DFT results

## NbMoAs2 [Pmm2], +3% biaxial strain in the (010) plane
DFT-PBEsol results
density of states within about 0.2 eV of the Fermi level: 0.462 states/eV per atom
mean Fermi velocity: 3.403 10⁵ m/s
energy relative to the unstrained cell: 21.16 meV/atom
mean in-plane stress, positive in tension: 6.702 GPa

## Al4CuRh [P4/mmm, no. 123], 9 GPa
DFT-PBEsol results
lattice constant a: 4.119 Å
lattice constant c: 5.390 Å
density: 4.983 g/cm³
mean distance to the nearest neighbour: 2.458 Å
shortest distance from Al to its first shell of neighbours: 2.456 Å
longest distance from Al to its first shell of neighbours: 2.912 Å

## Cd2Cl3Br [P-6m2]
PBEsol+D3(BJ) results
volume: 29.8 Å³/atom

## Ga4I7 [R-3m, no. 166]
SCAN results
mean electron mass: 0.41 m_e

## H6MgRb2Zn [Fm-3m, no. 225]
DFT-PBEsol results
energy of formation: -0.16 eV/atom

## ordered Si0.5Ge0.5 [Imm2, no. 44]
DFT-r2SCAN results
transverse speed of sound in a polycrystal: 3.584 km/s
elastic Debye temperature: 419.1 K

## BiSbTe3 [R3m, no. 160]
B3PW91 results
calculated band gap: 0.64 eV

## gold (Au)
DFT-PBE results
volume: 18.2 Å³/atom
measured: volume 16.88 Å³/atom (293 K, diffraction)

## ordered Cd0.5Zn0.5S [P3m1, no. 156], (11-20) plane strained biaxially by +3%
DFT-PBEsol results
volume: 22.6 Å³/atom

## Al7As4GaP4 [Pmm2, no. 25]
PET-OMAD-S (machine-learned potential) results
lowest optical phonon at the zone centre (negative if imaginary): 76.47 cm⁻¹

## TiTaVSi6 [P2], +2% biaxial strain in the (100) plane
DFT-r2SCAN results
density of states within about 0.2 eV of the Fermi level: 0.297 states/eV per atom
mean in-plane stress, positive in tension: 8.533 GPa

## MoO9W2 [Cmmm, no. 65], (010) plane strained biaxially by +2%
DFT-PBE results
mean in-plane stress, positive in tension: 8.451 GPa

## cubic caesium lead bromide
GW (G₀W₀@PBE) results
calculated band gap: 2.72 eV

## Ba2O6PbZr [P4/mmm, no. 123], (001) plane strained biaxially by -1.5%
DFT-PBE results
strain normal to the (001) plane: 0.906 %

## smithsonite (ZnCO3) [R-3c], +1.5% biaxial strain in the (0001) plane, other dimensions held
DFT-PBEsol results
lowest optical phonon at the zone centre (negative if imaginary): 144.6 cm⁻¹
mean electronic relative permittivity: 3.486
long-wavelength refractive index (mean over directions): 1.867
birefringence (extraordinary less ordinary index): -0.266
measured: unstrained ZnCO3 (R-3c): refractive index 1.7; unstrained ZnCO3 (smithsonite, R-3c): size of the birefringence 0.23 (at 589 nm)

## CrMo5N8W2 [Pm, no. 6], -1% axial strain in the [010] direction
DFT-PBEsol results
density of states within about 0.4 eV of the Fermi level: 0.433 states/eV per atom
energy relative to the unstrained cell: 1.706 meV/atom
uniaxial stress, positive in tension: -5.735 GPa

## ordered In0.4Ga0.6P [C2, no. 5], cell parameters taken from In2Ga3As5
PBE+D3 results
remark: doubtful: the gap is so narrow that the bands may be inverted
hole mass (harmonic mean over directions): 0.066 m_e

## Mg7V [I4/mmm, no. 139]
LAK results
density of states within about 0.4 eV of the Fermi level: 0.435 states/eV per atom
largest spin moment on one atom: 2.775 μB

## HgMg2SeTe2 [P3m1, no. 156], (0001) plane strained biaxially by -1.2%
HSE06@PBE results
calculated band gap: 1.18 eV

## CsTlTiH6 [P3m1]
DFT-PBEsol results
hole mass (harmonic mean over directions): 2.176 m_e
shear modulus (Hill average): 11.06 GPa
Young's modulus (Hill average): 27.49 GPa
elastic constant C11: 41.13 GPa
elastic constant C12: 9.53 GPa

## ordered BaSe0.75S1.25 [P1, no. 1]
MACE-MPA-0 (machine-learned potential) results
energy of formation: -1.39 eV/atom

## Cl3Cs2I3Sn2 [Pmmm, no. 47]
PET-OMAD-S+D3(BJ) (machine-learned potential) results
remark: without LO-TO splitting
top optical phonon: 138 cm-1

## ordered Mg0.5Zn0.5O [R-3m, no. 166], -2.25% axial strain in the [0001] direction
DFT-PBEsol results
volume: 9.4 Å³/atom

## HfSe8Ti2V [Pmmm, no. 47]
DFT-PBE results
volume: 23.6 Å³/atom